Simulation summary

CuCa2O2Cl [R-3m] by HSE06 => computed E_gap 4.21 eV
Co4Zn5Ge3 [P4mm] by r2SCAN => computed E_gap 0.00 eV
BiTaO4 (bismuth tantalum oxide) [P-1] by DD-r2SCANH with spin-orbit coupling => computed E_gap 4.30 eV [experimental value: band gap 2.77 eV (powder, UV-visible diffuse reflectance)]
Sr2SCl2 [P-3m1] by GW (G₀W₀@r2SCAN) => computed E_gap 6.14 eV
KZrSe2F [P21/m] by HSE06 => computed E_gap 1.93 eV
intermetallic LaNi2Cu3 [P6/mmm] by r2SCAN => computed E_gap 0.00 eV [experimental value: band gap 0 eV (Haucke compound, a metal, no gap)]
RbYSe2 (rubidium yttrium selenide) [R-3m] by HSE06 => computed E_gap 2.77 eV
GaSbO4 [Cmmm] by HSE06 => computed E_gap 2.68 eV
Cs2BaMg2C4O12 [P-3m1] by HSE06+D3 => computed E_gap 5.61 eV
Pb2SeCl2 [P-3m1] by HSE06 => computed E_gap 2.19 eV
Li3GaN2 (lithium gallium nitride) [Ia-3] by HSE06 => computed E_gap 3.76 eV [experimental value: optical gap 4.15 eV (optical absorbance)]
AuBO3 [R-3] by r2SCAN+rVV10 => computed E_gap 1.24 eV
Pb3Cl2F4 [I4/mmm] by LDA => computed E_gap 3.52 eV
intermetallic BaPd3 [Pm-3m] by PBE => computed E_gap 0.00 eV
Na2HfI6 [R-3] by r2SCAN+rVV10 => computed E_gap 2.48 eV
Be4P6N12S [I-43m] by HSE06 => computed E_gap 5.84 eV
ThFe2Si2 (thorium iron silicide) [I4/mmm], spin polarisation off by r2SCAN => computed E_gap 0.00 eV
B2 IrAl [Pm-3m] by PBE => computed E_gap 0.00 eV
TmAgO2 (thulium silver oxide) [R-3m] by r2SCAN (remark: 4f levels left out) => computed E_gap 2.68 eV
Y4Ti3WSi4 [P-42m], no spin by r2SCAN => computed E_gap 0.00 eV
Na3OI [Pm-3m] by HSE06 => computed E_gap 3.56 eV
HgI2 (mercury iodide) [C2/m], spin polarisation off by rev-vdW-DF2 => computed E_gap 1.66 eV [experimental value: HgI2 (tetragonal (red), P42/nmc): band gap 2.1 eV (single crystal)]
RbOH [Pnma] by HSE06 => computed E_gap 5.32 eV
Ta3Zr4C3N5 [Cm] by r2SCAN => computed E_gap 0.00 eV